Calculated properties

With DFT-LDA, we obtain for monoclinic SnSi2O6(001) in C2/c (10.2 Å slab) a theoretical smallest direct gap of 1.197 eV. Calculations on rhombohedral ScAlN2(11-20) in R3m (6.5 Å slab) with DFT-LDA yield a theoretical smallest direct gap of 2.046 eV. In the lab, bulk ZrTiO4 (alloy, Pbcn) shows a band gap of 3.65 eV (diffuse reflectance at room temperature). Calculations on the (001) surface of ZrTiO4 in P2/c (10.2 Å film) with GGA-PBE yield a theoretical smallest direct gap of 2.307 eV. Calculations on hexagonal YNbN2S in P-6m2 with revPBE yield a theoretical smallest direct gap of 0.518 eV.